Task: estimate the r²SCAN result for ordered ScSe0.5S0.5 (P63/mmc).
Answer: average volume per atom 18.9 Å3/atom

Q: What does r²SCAN give for Sr3Hg3Sb4 (P2/m)?
A: The average volume per atom is 33.8 Å3/atom.

Task: estimate the r2SCAN+rVV10 result for RbAg2I3 (Pmn21).
Answer: average volume per atom 38.9 Å3/atom

Q: What does HSE give for Al3BC (P63/mmc)?
A: The average volume per atom is 12.5 Å3/atom.

Task: estimate the r2SCAN+rVV10 result for Hg2Ta3Se6 (P-3m1).
Answer: average volume per atom 23.0 Å3/atom

Task: estimate the r²SCAN result for MgPo (Fm-3m).
Answer: average volume per atom 28.9 Å3/atom

Task: estimate the r2SCAN+rVV10 result for Ba4Bi2Cd2O10(O2) (Pm).
Answer: average volume per atom 15.9 Å3/atom

Task: estimate the r2SCAN+rVV10 result for La5BiTe4 (I4/mmm).
Answer: average volume per atom 34.4 Å3/atom

Task: estimate the r2SCANh result for SrTa2O6 (P-31m).
Answer: average volume per atom 14.4 Å3/atom
As measured, SrTa2O6 (Pnma) has a volume of 13.12 Å³/atom (diffraction).

Q: What does r²SCAN give for stannite copper zinc germanium sulfide?
A: The average volume per atom is 18.5 Å3/atom.

Q: What does GGA-PBEsol give for Al3Si (Pm-3m)?
A: The average volume per atom is 15.6 Å3/atom.

Q: What does r²SCAN give for Y3Se2S (Immm)?
A: The average volume per atom is 23.0 Å3/atom.